Relaxed structures from a DFT study of Ir on B's site in BAs (F-43m)

They can include metastable forms and reference structures, such as a clean host or a free molecule. Learned potentials proposed many of the starting structures, and made any amorphous part.

A periodic cell (As27B26Ir), relaxed in r2SCAN with forces of up to 0.43 eV/Å left:
54
Lattice="-7.1767 0 7.1767 0 7.1767 7.1767 -7.1767 7.1767 0" pbc="T T T"
B -2.473 2.477 0.042
B -4.705 4.705 0.038
B -2.387 0.004 2.386
B -4.797 2.379 2.431
B -7.174 4.788 2.386
B -2.377 4.8 2.431
B -4.788 7.173 2.386
As -3.588 3.59 3.6
As -5.983 5.984 3.582
As -8.369 8.371 3.581
B -7.206 2.441 4.785
B -9.567 4.787 4.791
B -4.79 4.792 4.793
B -11.926 7.151 4.792
B -7.176 7.177 4.786
B -2.426 7.204 4.79
B -9.562 9.562 4.792
B -4.785 9.568 4.791
B -7.144 11.915 4.788
As -5.989 3.6 5.981
As -8.371 5.984 5.981
As -3.596 5.991 5.982
As -10.755 8.364 5.981
As -5.982 8.371 5.981
As -8.363 10.753 5.98
B -4.778 2.4 7.157
B -7.179 4.793 7.19
B -2.397 4.777 7.156
B -9.563 7.174 7.19
B -4.788 7.182 7.189
B -7.172 9.563 7.191
As -8.376 3.603 8.383
As -10.752 5.975 8.383
As -5.983 5.987 8.382
As -13.118 8.412 8.404
As -8.367 8.368 8.383
As -3.6 8.378 8.383
As -10.764 10.766 8.369
As -5.974 10.753 8.383
As -8.408 13.115 8.404
B -7.177 2.39 9.563
B -7.175 7.178 9.597
B -9.568 9.572 9.571
B -11.96 11.96 9.571
As -13.156 10.747 10.747
As -8.371 10.787 10.746
As -8.353 5.995 10.81
As -10.778 8.373 10.75
As -5.997 8.361 10.81
As -10.751 13.157 10.751
As -8.603 8.624 13.107
As -12.936 12.92 13.118
As -10.766 10.767 13.164
Ir -7.18 7.182 14.098

A periodic cell (As27B26Ir, atomic moments summing to 1.3 μB), relaxed in r2SCAN with forces of up to 0.51 eV/Å left:
54
Lattice="-7.1767 0 7.1767 0 7.1767 7.1767 -7.1767 7.1767 0" pbc="T T T"
B -7.169 4.764 2.424
B -9.586 7.187 2.423
B -4.766 7.169 2.423
B -7.183 9.591 2.424
As -3.588 3.589 3.587
As -5.979 5.979 3.595
As -8.373 8.376 3.595
B -9.569 4.783 4.792
B -4.782 4.784 4.797
B -7.176 7.178 4.789
B -9.57 9.572 4.797
B -4.783 9.572 4.792
As -5.989 3.586 5.979
As -8.372 5.982 5.98
As -3.584 5.989 5.98
As -10.768 8.366 5.98
As -5.981 8.373 5.98
As -8.363 10.77 5.979
B -4.787 2.392 7.171
B -7.177 4.785 7.182
B -2.388 4.787 7.171
B -9.569 7.177 7.182
B -4.783 7.179 7.182
B -7.175 9.57 7.182
As -8.371 3.584 8.366
As -10.772 5.982 8.365
As -5.981 5.983 8.373
As -8.371 8.372 8.373
As -3.581 8.374 8.365
As -10.764 10.766 8.374
As -5.981 10.773 8.365
As -13.083 8.453 8.513
As -8.446 13.079 8.514
B -9.568 4.787 9.566
B -4.787 4.788 9.574
B -7.176 7.178 9.575
B -9.566 9.567 9.574
B -4.785 9.569 9.566
As -8.373 5.98 10.763
As -10.764 8.37 10.765
As -5.98 8.375 10.763
As -13.161 10.766 10.764
As -8.368 10.765 10.764
As -10.765 13.162 10.764
B -9.592 7.181 11.934
B -4.759 7.175 11.933
B -7.182 9.596 11.933
B -14.346 11.936 11.932
As -8.508 8.519 13.031
As -13.02 13.014 13.03
As -10.764 10.766 13.166
Ir -7.176 7.179 14.317
B -9.593 9.597 14.344
B -11.936 11.935 14.344

A periodic cell (As27B26Ir, charge +2), relaxed in r2SCAN with forces of up to 0.11 eV/Å left:
54
Lattice="-7.1767 0 7.1767 0 7.1767 7.1767 -7.1767 7.1767 0" pbc="T T T"
Ir -7.185 7.167 0.095
B -2.438 0.028 2.41
B -0.035 2.425 2.413
B -2.404 4.772 2.379
B -4.756 7.134 2.412
As -3.598 3.581 3.573
As -5.997 5.977 3.585
As -8.374 8.362 3.585
B -4.786 0.029 4.759
B -2.4 2.385 4.768
B -4.796 4.777 4.768
B -0.038 4.77 4.76
B -2.409 7.133 4.76
B -7.186 7.17 4.777
B -4.796 9.561 4.784
As -5.996 3.597 5.965
As -8.38 5.976 5.968
As -3.618 5.978 5.964
As -10.756 8.36 5.964
As -5.992 8.363 5.968
As -8.375 10.74 5.965
B -4.762 2.416 7.118
B -2.433 4.746 7.117
B -7.187 4.783 7.166
B -9.574 7.166 7.167
B -4.798 7.172 7.167
B -7.185 9.554 7.167
B -2.422 9.584 7.17
B -4.771 11.931 7.169
As -8.382 3.592 8.35
As -10.764 5.968 8.349
As -3.608 8.371 8.348
As -5.989 10.746 8.348
As -5.994 5.979 8.354
As -8.379 8.359 8.354
As -10.774 10.757 8.386
As -12.997 8.537 8.523
As -8.552 12.977 8.521
B -4.806 4.788 9.559
B -7.186 7.169 9.553
B -9.566 9.549 9.559
B -4.791 9.566 9.555
B -7.159 11.914 9.588
As -8.38 5.972 10.734
As -5.992 8.367 10.734
As -10.76 8.377 10.77
As -8.392 10.742 10.769
As -13.157 10.773 10.77
As -10.787 13.137 10.769
B -7.157 9.569 11.937
B -9.576 11.953 11.962
As -8.488 8.472 13.039
As -13.059 13.042 13.038
As -10.774 10.757 13.144

A periodic cell (As27B26Ir, charge -2), relaxed in r2SCAN:
54
Lattice="-7.1767 0 7.1767 0 7.1767 7.1767 -7.1767 7.1767 0" pbc="T T T"
B -7.173 4.801 2.41
B -9.547 7.179 2.406
B -4.789 7.195 2.408
B -7.164 9.574 2.412
As -3.581 3.597 3.585
As -5.973 5.99 3.591
As -8.365 8.382 3.591
B -9.566 4.788 4.787
B -4.775 4.794 4.804
B -7.17 7.185 4.796
B -9.562 9.579 4.804
As -5.982 3.586 5.978
As -8.37 5.985 5.98
As -3.566 6 5.979
As -10.771 8.372 5.979
As -5.97 8.384 5.981
As -8.357 10.787 5.978
B -9.593 2.439 7.17
B -11.921 4.759 7.169
B -7.172 4.788 7.184
B -9.569 7.182 7.184
B -4.77 7.19 7.184
B -11.977 9.558 7.192
B -7.167 9.584 7.184
B -9.536 11.993 7.193
As -8.369 3.581 8.37
As -10.78 5.987 8.368
As -5.973 5.989 8.373
As -8.366 8.381 8.373
As -3.559 8.385 8.367
As -10.757 10.775 8.362
As -5.97 10.792 8.368
As -13.161 8.386 8.457
As -8.35 13.169 8.454
B -9.553 4.807 9.563
B -7.169 7.186 9.583
B -9.563 9.581 9.575
B -4.785 9.567 9.562
B -11.952 11.968 9.575
As -10.772 8.375 10.747
As -13.158 10.762 10.75
As -8.357 10.789 10.746
As -10.742 13.175 10.744
As -8.367 5.99 10.779
As -5.972 8.382 10.777
B -9.599 7.214 11.926
B -7.193 9.62 11.924
B -14.32 11.933 11.927
B -11.912 14.338 11.923
B -11.949 9.584 11.966
As -8.563 8.597 12.997
As -12.948 12.956 12.996
As -10.758 10.774 13.172
Ir -7.165 7.19 14.093

A periodic cell (As27B26Ir, charge -1, atomic moments summing to 0.6 μB), relaxed in r2SCAN with forces of up to 0.41 eV/Å left:
54
Lattice="-7.1767 0 7.1767 0 7.1767 7.1767 -7.1767 7.1767 0" pbc="T T T"
B -2.441 2.456 0.026
B -4.727 4.735 0.025
B -4.789 2.387 2.416
B -7.175 4.795 2.407
B -9.554 7.179 2.405
B -4.789 7.186 2.404
B -7.167 9.569 2.406
As -3.582 3.595 3.599
As -5.976 5.986 3.594
As -8.368 8.378 3.594
B -7.199 2.443 4.775
B -9.567 4.787 4.799
B -4.781 4.793 4.807
B -11.917 7.156 4.777
B -7.172 7.182 4.797
B -9.561 9.573 4.807
B -4.777 9.577 4.8
As -5.984 3.593 5.988
As -8.369 5.985 5.988
As -3.58 5.994 5.99
As -10.763 8.37 5.989
As -5.976 8.378 5.989
As -8.359 10.772 5.989
B -7.174 4.791 7.195
B -9.564 7.18 7.195
B -4.778 7.186 7.196
B -11.968 9.565 7.185
B -7.169 9.574 7.196
B -9.553 11.975 7.187
As -8.37 3.592 8.384
As -10.765 5.984 8.382
As -5.977 5.988 8.387
As -13.146 8.393 8.435
As -8.367 8.376 8.387
As -3.578 8.382 8.384
As -10.762 10.769 8.374
As -5.972 10.774 8.384
As -8.375 13.147 8.436
B -9.552 4.804 9.593
B -7.172 7.183 9.599
B -9.566 9.577 9.583
B -11.955 11.964 9.583
As -8.359 5.994 10.805
As -10.777 8.372 10.757
As -5.983 8.373 10.802
As -13.16 10.752 10.756
As -8.361 10.789 10.755
As -10.744 13.169 10.757
B -9.603 7.21 11.955
B -14.319 11.923 11.954
As -8.579 8.606 13.061
As -12.943 12.942 13.064
As -10.761 10.771 13.182
Ir -7.17 7.186 14.103

A periodic cell (As64B63Ir, charge +2), relaxed in r2SCAN:
128
Lattice="-9.5689 0 9.5689 0 9.5689 9.5689 -9.5689 9.5689 0" pbc="T T T"
B -2.419 2.423 0.021
B -4.78 4.78 0.018
B -7.138 7.143 0.018
B -2.433 0.028 2.433
B -4.788 2.397 2.395
B -0.021 2.425 2.42
B -7.175 4.785 2.395
B -2.396 4.789 2.397
B -9.554 7.143 2.431
B -4.783 7.175 2.397
B -7.146 9.561 2.423
As -3.588 3.59 3.588
As -5.981 5.982 3.589
As -8.373 8.378 3.602
As -10.763 10.767 3.605
B -4.785 0.024 4.784
B -7.174 2.397 4.781
B -2.395 2.397 4.788
B -9.554 4.78 4.79
B -4.784 4.784 4.785
B -0.017 4.781 4.781
B -11.957 7.176 4.795
B -7.173 7.175 4.787
B -2.396 7.175 4.782
B -9.568 9.569 4.793
B -4.784 9.562 4.786
B -7.177 11.957 4.788
As -5.981 3.59 5.98
As -8.372 5.986 5.983
As -3.589 5.982 5.98
As -10.764 8.376 5.988
As -5.983 8.375 5.982
As -13.153 10.77 5.985
As -8.373 10.767 5.986
As -10.767 13.156 5.984
B -7.135 0.028 7.134
B -9.55 2.424 7.149
B -0.017 7.142 7.136
B -2.423 9.561 7.146
B -4.78 2.397 7.174
B -11.958 4.79 7.181
B -7.173 4.789 7.173
B -2.394 4.784 7.175
B -14.343 7.176 7.181
B -9.566 7.178 7.179
B -4.787 7.175 7.173
B -11.959 9.571 7.179
B -7.177 9.568 7.178
B -9.57 11.961 7.179
B -4.788 11.957 7.178
B -7.177 14.346 7.178
As -8.374 3.606 8.372
As -10.764 5.989 8.375
As -5.984 5.987 8.371
As -13.15 8.377 8.375
As -8.373 8.376 8.373
As -3.603 8.378 8.371
As -15.532 10.767 8.374
As -10.764 10.767 8.375
As -5.986 10.767 8.374
As -13.154 13.157 8.371
As -8.373 13.154 8.374
As -10.762 15.537 8.375
B -7.148 2.426 9.546
B -2.432 7.143 9.55
B -9.569 4.793 9.569
B -4.789 4.781 9.551
B -11.96 7.178 9.572
B -7.178 7.178 9.567
B -14.345 9.569 9.57
B -9.569 9.569 9.569
B -4.793 9.569 9.569
B -11.96 11.961 9.568
B -7.178 11.961 9.571
B -9.569 14.347 9.569
Ir -9.564 19.081 9.57
As -10.765 3.606 10.764
As -13.155 5.986 10.767
As -8.375 5.989 10.764
As -15.536 8.378 10.765
As -10.765 8.376 10.765
As -5.988 8.377 10.764
As -13.152 10.767 10.765
As -8.375 10.767 10.764
As -3.606 10.768 10.763
As -15.532 13.176 10.778
As -10.765 13.154 10.765
As -5.985 13.157 10.767
As -13.185 15.523 10.778
As -8.377 15.538 10.762
As -17.822 10.893 10.883
As -10.925 17.798 10.922
B -7.18 4.79 11.959
B -9.572 7.178 11.96
B -4.795 7.177 11.959
B -11.961 9.568 11.961
B -7.179 9.571 11.959
B -14.35 11.956 11.962
B -9.568 11.961 11.961
B -11.96 14.346 11.963
As -10.767 5.986 13.154
As -13.156 8.375 13.156
As -8.375 8.377 13.15
As -15.531 10.768 13.177
As -10.765 10.767 13.152
As -5.986 10.77 13.152
As -17.931 13.175 13.175
As -13.16 13.156 13.16
As -8.372 13.157 13.154
As -15.551 15.547 13.156
As -10.774 15.523 13.185
As -13.184 17.926 13.185
B -7.179 7.176 14.342
B -9.57 9.569 14.346
B -11.961 11.957 14.351
B -14.353 14.353 14.354
As -10.766 8.378 15.536
As -13.176 10.771 15.532
As -8.375 10.768 15.532
As -15.548 13.155 15.548
As -10.776 13.175 15.533
As -17.93 15.522 15.521
As -15.521 17.924 15.522
As -13.156 15.547 15.551
As -10.881 10.886 17.826
As -17.782 17.796 17.78
As -13.173 13.174 17.932
As -15.522 15.523 17.933

A periodic cell (As64B63Ir, charge -1, atomic moments summing to 0.6 μB), relaxed in r2SCAN with forces of up to 0.18 eV/Å left:
128
Lattice="-9.5689 0 9.5689 0 9.5689 9.5689 -9.5689 9.5689 0" pbc="T T T"
B -11.942 9.563 2.383
As -3.582 3.583 3.585
As -5.976 5.976 3.591
As -8.362 8.37 3.589
As -10.749 10.762 3.583
B -4.784 0 4.783
B -4.781 4.775 4.787
B -11.956 7.177 4.779
B -7.175 7.171 4.79
B -9.562 9.562 4.783
B -11.954 11.95 4.781
B -9.567 14.356 4.791
As -5.982 3.583 5.985
As -8.372 5.976 5.979
As -3.585 5.979 5.982
As -10.76 8.372 5.978
As -5.975 8.374 5.976
As -13.156 10.764 5.98
As -8.368 10.762 5.978
As -10.762 13.154 5.977
B -7.184 4.774 7.186
B -14.354 7.176 7.177
B -9.566 7.171 7.176
B -4.781 7.176 7.181
B -16.752 9.562 7.19
B -11.959 9.564 7.176
B -7.173 9.564 7.176
B -14.356 11.949 7.183
B -9.565 11.955 7.175
B -11.959 14.342 7.177
B -7.176 14.352 7.174
B -9.56 16.717 7.166
As -8.378 3.57 8.379
As -10.763 5.978 8.372
As -5.979 5.978 8.369
As -13.157 8.373 8.375
As -8.37 8.371 8.371
As -3.578 8.377 8.367
As -15.555 10.762 8.387
As -10.764 10.764 8.372
As -5.977 10.763 8.37
As -13.159 13.154 8.373
As -8.37 13.154 8.372
As -10.762 15.538 8.372
Ir -9.648 0.208 9.494
B -9.568 4.775 9.569
B -11.96 7.171 9.569
B -7.174 7.172 9.569
B -14.352 9.562 9.574
B -9.568 9.564 9.569
B -4.778 9.564 9.565
B -16.711 11.981 9.597
B -11.961 11.956 9.571
B -7.173 11.955 9.568
B -9.565 14.343 9.57
B -14.346 14.356 9.569
B -4.802 14.368 9.567
B -11.967 16.719 9.572
B -7.152 16.711 9.568
As -10.757 3.572 10.758
As -13.156 5.977 10.765
As -8.372 5.977 10.764
As -15.547 8.37 10.774
As -10.765 8.37 10.765
As -5.976 8.373 10.761
As -13.158 10.763 10.768
As -8.371 10.764 10.765
As -3.575 10.764 10.751
As -15.529 13.178 10.767
As -10.764 13.155 10.766
As -5.976 13.155 10.763
As -13.165 15.54 10.759
As -8.365 15.535 10.77
As -10.777 17.834 10.814
As -17.784 10.836 10.929
B -11.95 4.775 11.953
B -14.346 7.171 11.961
B -9.568 7.171 11.961
B -16.682 9.569 12.022
B -11.96 9.564 11.963
B -7.174 9.565 11.961
B -4.776 11.949 11.955
B -19.111 11.984 11.997
B -14.351 11.96 11.966
B -9.568 11.956 11.963
B -7.171 14.338 11.964
B -16.74 14.356 11.966
B -11.959 14.354 11.96
B -14.349 16.743 11.958
B -9.561 16.71 11.984
As -10.765 5.977 13.157
As -13.159 8.374 13.161
As -8.374 8.373 13.157
As -15.524 10.759 13.18
As -10.765 10.764 13.158
As -5.98 10.766 13.156
As -17.94 13.179 13.177
As -13.154 13.159 13.153
As -8.374 13.156 13.161
As -10.758 15.543 13.162
As -15.545 15.555 13.157
As -13.156 17.944 13.155
B -14.366 9.575 14.338
B -11.966 11.96 14.348
B -9.571 14.368 14.334
B -11.954 7.175 14.354
B -7.178 7.174 14.353
B -9.571 9.563 14.357
B -7.181 11.949 14.359
B -16.741 11.959 14.352
B -14.353 14.352 14.352
As -13.205 10.756 15.499
As -15.551 13.156 15.549
As -10.762 13.197 15.508
As -17.944 15.539 15.538
As -13.158 15.556 15.544
As -15.549 17.942 15.547
As -10.767 8.375 15.557
As -8.386 10.764 15.561
B -12.04 9.569 16.661
B -14.356 11.96 16.738
B -9.585 12.017 16.684
B -11.965 14.359 16.738
As -11.026 10.968 17.673
As -13.196 13.198 17.942
As -15.54 15.541 17.942
As -17.899 17.839 17.93
B -12.018 12.016 19.117

A periodic cell (As64B63Ir, charge +1, atomic moments summing to 0.7 μB), relaxed in r2SCAN:
128
Lattice="-9.5689 0 9.5689 0 9.5689 9.5689 -9.5689 9.5689 0" pbc="T T T"
B -4.789 4.787 0.006
B -7.144 7.154 0.01
B -2.416 0.02 2.416
B -7.175 4.782 2.391
B -2.388 4.773 2.386
B -9.556 7.15 2.425
B -4.777 7.17 2.393
B -9.57 11.979 2.422
B -7.109 9.555 2.457
As -3.587 3.585 3.585
As -5.978 5.979 3.587
As -8.366 8.373 3.602
As -10.759 10.764 3.598
B -4.784 0.018 4.782
B -9.561 4.788 4.777
B -4.783 4.779 4.784
B -0.011 4.785 4.784
B -11.958 7.178 4.787
B -7.173 7.169 4.79
B -2.393 7.171 4.777
B -9.565 9.565 4.791
B -4.788 9.561 4.779
B -11.959 11.96 4.785
B -7.175 11.958 4.787
As -5.982 3.584 5.979
As -8.372 5.979 5.983
As -3.587 5.98 5.978
As -10.762 8.374 5.983
As -5.983 8.371 5.979
As -13.152 10.769 5.982
As -8.372 10.765 5.983
As -10.765 13.157 5.982
B -7.151 0.019 7.149
B -0.01 7.159 7.148
B -2.464 9.561 7.099
B -7.18 4.774 7.178
B -2.39 4.785 7.176
B -14.348 7.178 7.176
B -9.568 7.173 7.177
B -4.788 7.171 7.173
B -11.959 9.568 7.177
B -7.178 9.565 7.176
B -14.35 11.96 7.176
B -9.568 11.96 7.176
B -4.794 11.959 7.168
B -7.179 14.353 7.176
As -8.382 3.579 8.372
As -10.764 5.979 8.371
As -5.986 5.979 8.368
As -13.151 8.373 8.372
As -8.374 8.372 8.37
As -3.599 8.377 8.363
As -15.537 10.763 8.375
As -10.763 10.766 8.37
As -5.985 10.766 8.368
As -13.153 13.157 8.369
As -8.373 13.157 8.371
As -10.76 15.547 8.372
Ir -9.587 0.076 9.55
B -9.569 4.778 9.566
B -4.783 4.784 9.555
B -11.959 7.172 9.568
B -7.179 7.173 9.565
B -2.414 7.159 9.554
B -14.344 9.565 9.569
B -9.569 9.567 9.566
B -4.791 9.566 9.562
B -16.715 11.977 9.563
B -11.959 11.961 9.566
B -7.177 11.96 9.566
B -2.435 11.991 9.561
B -9.567 14.352 9.567
As -10.761 3.579 10.754
As -13.151 5.979 10.764
As -8.375 5.979 10.759
As -15.533 8.373 10.769
As -10.764 8.372 10.76
As -5.986 8.374 10.758
As -13.151 10.765 10.762
As -8.374 10.766 10.759
As -3.599 10.766 10.754
As -15.53 13.174 10.772
As -10.763 13.157 10.76
As -5.984 13.156 10.763
As -13.173 15.537 10.767
As -8.372 15.545 10.762
As -17.774 10.847 10.933
As -10.862 17.828 10.884
B -7.177 4.787 11.959
B -9.57 7.173 11.956
B -4.79 7.179 11.955
B -11.959 9.564 11.957
B -7.179 9.568 11.956
B -14.347 11.957 11.96
B -9.568 11.96 11.956
B -4.785 11.959 11.958
B -11.957 14.353 11.956
As -10.767 5.979 13.148
As -8.375 8.373 13.148
As -10.765 10.766 13.148
As -5.985 10.769 13.149
As -13.155 8.372 13.152
As -15.516 10.767 13.187
As -17.934 13.175 13.175
As -13.157 13.163 13.15
As -8.372 13.157 13.151
As -10.768 15.535 13.173
As -15.549 15.551 13.152
As -13.175 17.935 13.172
B -7.178 7.177 14.344
B -9.571 9.566 14.342
B -11.965 11.96 14.339
B -7.178 11.959 14.349
B -14.354 14.356 14.35
As -10.77 8.376 15.533
As -13.196 10.768 15.504
As -8.38 10.765 15.535
As -15.552 13.163 15.545
As -10.775 13.183 15.516
As -17.937 15.537 15.529
As -13.158 15.553 15.544
As -15.532 17.934 15.528
B -9.574 11.994 16.695
B -11.963 14.359 16.739
As -10.956 10.889 17.741
As -17.824 17.831 17.839
As -13.185 13.182 17.927
As -15.532 15.536 17.934

A periodic cell (As64B63Ir), relaxed in r2SCAN with forces of up to 0.15 eV/Å left:
128
Lattice="-9.5689 0 9.5689 0 9.5689 9.5689 -9.5689 9.5689 0" pbc="T T T"
B -7.159 7.172 0.011
B -7.174 4.782 2.393
B -2.381 4.757 2.384
B -9.555 7.164 2.417
B -4.768 7.159 2.395
B -11.968 9.574 2.407
B -9.548 11.961 2.431
B -7.072 9.55 2.497
As -3.585 3.575 3.587
As -5.975 5.971 3.593
As -8.355 8.365 3.611
As -10.757 10.759 3.601
B -4.784 0.005 4.785
B -9.567 4.796 4.77
B -4.781 4.772 4.787
B -11.96 7.18 4.785
B -7.173 7.159 4.8
B -2.389 7.164 4.776
B -9.561 9.562 4.794
B -4.797 9.556 4.773
B -11.956 11.955 4.79
B -7.172 11.964 4.794
B -9.57 14.359 4.794
As -5.98 3.575 5.984
As -8.371 5.965 5.991
As -3.587 5.974 5.981
As -10.76 8.368 5.986
As -5.981 8.364 5.984
As -13.153 10.761 5.983
As -8.37 10.764 5.987
As -10.763 13.156 5.985
B -2.517 9.559 7.049
B -7.163 0.008 7.167
B -7.183 4.757 7.188
B -14.353 7.181 7.177
B -9.566 7.168 7.181
B -4.79 7.165 7.18
B -11.957 9.565 7.18
B -7.176 9.564 7.179
B -14.346 11.956 7.182
B -9.566 11.962 7.18
B -4.799 11.965 7.167
B -11.957 14.354 7.179
B -7.182 14.363 7.182
As -8.386 3.552 8.385
As -10.762 5.97 8.374
As -5.986 5.967 8.372
As -13.152 8.368 8.377
As -8.372 8.367 8.374
As -3.595 8.373 8.36
As -15.537 10.758 8.38
As -10.763 10.764 8.375
As -5.983 10.763 8.371
As -13.152 13.157 8.375
As -8.374 13.161 8.377
As -10.762 15.555 8.374
Ir -9.631 0.24 9.517
B -2.448 11.987 9.548
B -9.567 4.767 9.568
B -11.956 7.168 9.569
B -7.177 7.167 9.568
B -2.393 7.181 9.565
B -14.344 9.561 9.576
B -9.567 9.566 9.569
B -4.788 9.564 9.563
B -16.709 11.957 9.59
B -11.957 11.962 9.571
B -7.177 11.961 9.568
B -14.343 14.359 9.568
B -9.566 14.36 9.571
B -4.8 14.366 9.568
As -10.752 3.554 10.749
As -13.146 5.965 10.763
As -8.374 5.97 10.762
As -15.527 8.363 10.781
As -10.763 8.368 10.764
As -5.982 8.369 10.76
As -13.151 10.763 10.766
As -8.372 10.764 10.764
As -3.591 10.759 10.756
As -15.529 13.172 10.769
As -10.76 13.161 10.763
As -5.981 13.156 10.764
As -13.157 15.554 10.762
As -8.368 15.55 10.768
As -10.794 17.88 10.838
As -17.736 10.792 10.973
B -9.569 7.168 11.958
B -4.783 7.18 11.959
B -11.959 9.563 11.96
B -7.177 9.565 11.958
B -14.344 11.963 11.964
B -9.568 11.962 11.959
B -4.785 11.954 11.956
B -16.741 14.354 11.963
B -11.955 14.363 11.955
As -10.764 5.968 13.149
As -13.154 13.169 13.148
As -13.154 8.365 13.156
As -8.376 8.37 13.152
As -15.506 10.767 13.2
As -10.766 10.764 13.151
As -5.981 10.762 13.154
As -17.935 13.174 13.178
As -8.371 13.156 13.155
As -10.762 15.549 13.164
As -15.548 15.553 13.156
As -13.164 17.942 13.165
B -9.574 9.565 14.346
B -11.97 11.964 14.337
B -7.178 7.181 14.351
B -7.179 11.954 14.351
B -14.354 14.358 14.351
As -10.777 8.373 15.536
As -13.225 10.765 15.481
As -8.38 10.761 15.541
As -10.772 13.188 15.511
As -17.942 15.553 15.546
As -13.16 15.555 15.547
As -15.543 17.942 15.542
As -15.557 13.169 15.553
B -9.575 7.179 16.738
B -9.587 11.991 16.683
B -11.966 14.359 16.739
As -11.034 10.893 17.661
As -13.192 13.187 17.934
As -15.547 15.554 17.943
As -17.878 17.885 17.903

A periodic cell (As64B63Ir, charge +2), relaxed in r2SCAN with forces of up to 0.17 eV/Å left:
128
Lattice="-9.5689 0 9.5689 0 9.5689 9.5689 -9.5689 9.5689 0" pbc="T T T"
B -2.427 2.427 0.021
B -4.785 4.785 0.017
B -7.143 7.144 0.02
B -2.425 0.02 2.425
B -4.788 2.396 2.396
B -0.021 2.426 2.427
B -7.174 4.782 2.396
B -2.396 4.787 2.396
B -9.552 7.145 2.425
B -4.782 7.174 2.396
B -7.144 9.55 2.427
As -3.589 3.589 3.589
As -5.981 5.981 3.589
As -8.374 8.373 3.604
As -10.764 10.763 3.604
B -4.784 0.016 4.784
B -7.174 2.396 4.782
B -2.396 2.396 4.788
B -9.554 4.786 4.784
B -4.785 4.785 4.785
B -0.017 4.785 4.785
B -11.959 7.179 4.79
B -7.174 7.174 4.788
B -2.395 7.174 4.782
B -9.569 9.569 4.793
B -4.785 9.554 4.785
B -7.179 11.959 4.79
As -5.981 3.588 5.981
As -8.371 5.982 5.984
As -3.588 5.981 5.981
As -10.764 8.373 5.987
As -5.983 8.371 5.984
As -13.154 10.766 5.984
As -8.374 10.764 5.987
As -10.766 13.154 5.984
B -7.143 0.019 7.143
B -9.551 2.427 7.142
B -0.019 7.144 7.144
B -2.427 9.55 7.143
B -4.782 2.396 7.174
B -11.96 4.79 7.178
B -7.174 4.787 7.175
B -2.396 4.782 7.174
B -14.347 7.178 7.178
B -9.568 7.177 7.178
B -4.788 7.174 7.174
B -11.96 9.571 7.178
B -7.178 9.567 7.178
B -9.571 11.96 7.178
B -4.791 11.959 7.179
B -7.178 14.347 7.179
As -8.375 3.602 8.375
As -10.765 5.986 8.374
As -5.983 5.983 8.371
As -13.151 8.373 8.374
As -8.373 8.372 8.374
As -3.604 8.373 8.375
As -15.535 10.763 8.375
As -10.764 10.764 8.374
As -5.987 10.764 8.374
As -13.154 13.154 8.372
As -8.374 13.152 8.374
As -10.764 15.535 8.374
Ir -9.566 -0.001 9.565
B -7.142 2.427 9.551
B -9.569 4.793 9.569
B -4.784 4.785 9.554
B -2.426 7.144 9.552
B -11.96 7.177 9.571
B -7.178 7.177 9.568
B -14.345 9.569 9.569
B -9.569 9.568 9.569
B -4.793 9.569 9.569
B -11.96 11.96 9.568
B -7.178 11.96 9.571
B -9.569 14.346 9.569
As -10.764 3.603 10.764
As -13.155 5.983 10.767
As -8.373 5.986 10.765
As -15.534 8.374 10.764
As -10.764 8.373 10.765
As -5.987 8.373 10.764
As -13.151 10.764 10.764
As -8.374 10.764 10.764
As -3.604 10.763 10.764
As -15.527 13.18 10.774
As -10.764 13.152 10.764
As -5.984 13.154 10.767
As -13.179 15.528 10.775
As -8.374 15.535 10.764
As -17.805 10.902 10.903
As -10.898 17.81 10.898
B -7.178 4.79 11.96
B -9.571 7.177 11.961
B -4.791 7.178 11.959
B -11.96 9.567 11.961
B -7.178 9.571 11.96
B -14.348 11.96 11.959
B -9.568 11.961 11.96
B -11.959 14.348 11.959
As -10.767 5.983 13.155
As -13.155 8.371 13.155
As -8.373 8.373 13.152
As -15.528 10.775 13.179
As -10.764 10.764 13.151
As -5.984 10.767 13.154
As -17.932 13.179 13.18
As -13.157 13.157 13.157
As -8.372 13.154 13.155
As -15.548 15.548 13.158
As -10.775 15.529 13.178
As -13.179 17.931 13.179
B -7.178 7.178 14.347
B -9.569 9.569 14.345
B -11.96 11.96 14.348
B -14.353 14.352 14.354
As -10.763 8.374 15.534
As -13.179 10.775 15.528
As -8.374 10.763 15.535
As -15.549 13.157 15.549
As -10.774 13.18 15.527
As -17.93 15.527 15.527
As -13.158 15.549 15.548
As -15.526 17.931 15.526
As -10.903 10.903 17.804
As -17.805 17.806 17.806
As -13.179 13.179 17.932
As -15.527 15.527 17.931
